Computed values

[r2SCAN] Ta3Mo5 (I4mm): electronic density of states near the Fermi level (within about 0.4 eV) = 0.506 states/eV per atom
[WC] ordered In0.5Ga0.5N (Cc), V_Ga^{×} (site 2 of 2), 32-atom supercell, elemental reference states (remark: doubtful: it includes the strain energy of another functional's geometry): defect formation enthalpy ΔHf = 7.45 eV
[rVV10] RuIr3 (I4/mmm), Pt substituting for Ir (site 2 of 2), 1 in 24: electronic density of states near the Fermi level (within about 0.4 eV) = 0.922 states/eV per atom
[EAM (force field)] Ag5Au3 (Pmm2): shear modulus (VRH average) = 31.71 GPa, Young's modulus E in the Hill approximation = 87.11 GPa, maximum zone-centre phonon frequency ω_max of the modelled cell = 169.3 cm⁻¹, ν_VRH = 0.374, longitudinal sound velocity vl (polycrystalline) = 3.367 km s⁻¹, aggregate shear-wave velocity VS = 1.512 km s⁻¹
[LDA+U] Mg3Ga2SnO8 (Cm), Cu_Mg (site 1 of 3), 1 out of 6: net spin magnetic moment per cell = 1 Bohr magnetons, largest single-site spin moment (m_max) = 0.758 Bohr magnetons
[HSE06] D019 Ni3Sn, (10-10) facet, film thickness 9.1 Å: computed bandgap = 0.00 eV; vs lab value: bulk Ni3Sn (P63/mmc): band gap 0 eV (a metal, no gap)
[PET-MAD-S 1.6 (machine-learned potential)] Sc4CSe2S (Cmmm): compression modulus = 93 GPa
[LDA] Hf2ZrTiSi8 (C222): electronic density of states near the Fermi level (within about 0.4 eV) = 0.353 states/eV per atom
[r²SCAN+SOC] Mg2Pt3Pd8 (P-1), (010) surface, 17.7 Å film (remark: doubtful: it includes the strain energy of another functional's geometry): surface energy = 1.73 J/m^2
[vdW-DF3-opt2] WPtAu (P4/nmm), (001) facet, film thickness 12.3 Å: electronic density of states near the Fermi level (within about 0.2 eV) = 0.359 states/eV per atom
[r2SCAN] Rb2Cu2TiS4 (P42/mcm), Zr_Ti, 1 out of 4: substitution energy E_sub = 0.05 eV
[r2SCAN] Ti2Co3Al2 (R3m), (11-20) facet, film thickness 4.1 Å (remark: doubtful): surface energy = 1.78 J/m^2
[vdW-DF-cx] TaWS2Se2 (P3m1), Sb substituting for W, 1 in 4: electronic density of states near the Fermi level (within about 0.4 eV) = 0.460 states/eV per atom
[HSE06] IrInO4 (P2/c) (remark: doubtful): computed bandgap = 0.29 eV
[SCAN] AcOH (F-43m), (110) surface, 6.2 Å film (remark: doubtful: it includes the strain energy of another functional's geometry): surface energy = 0.81 J/m^2
[r2SCAN] rhombohedral KNbO3 (R3m), O_i^{×}, 35-atom supercell, elemental reference states: defect formation enthalpy ΔHf = 1.66 eV